Calculated properties

| Compound | Space group | System | Theory | Volume [Å³/atom] | expt. |
|---|---|---|---|---|---|
| lanthanum orthoarsenate | I4_1/amd | - | DFT-LDA | 14.5 | - |
| In7P4As3 | Cm | - | PET-OMAD-S (machine-learned potential) | 26.6 | - |
| GaAl5P2Sb4 | Cm | uniaxial strain ε = +3% along [010] | DFT (PBEsol) | 26.3 | - |
| Sn3HfTi2O9 | P4mm | - | DFT (PBE) | 14.1 | - |
| HfZrTi2NbN5 | Imm2 | uniaxial strain ε = -1% along [010] | PET-OMAD-S (machine-learned potential) | 10.4 | - |
| VCo2Ge | Fm-3m | pressurized to 8 GPa | SevenNet-0 (machine-learned potential) | 11.7 | - |
| tritin tetranitride | I-43d | - | DFT-LDA | 14.3 | - |
| GeF2 | P212121 | - | rev-vdW-DF2 | 15.8 | volume 16.73 Å³/atom (diffraction) |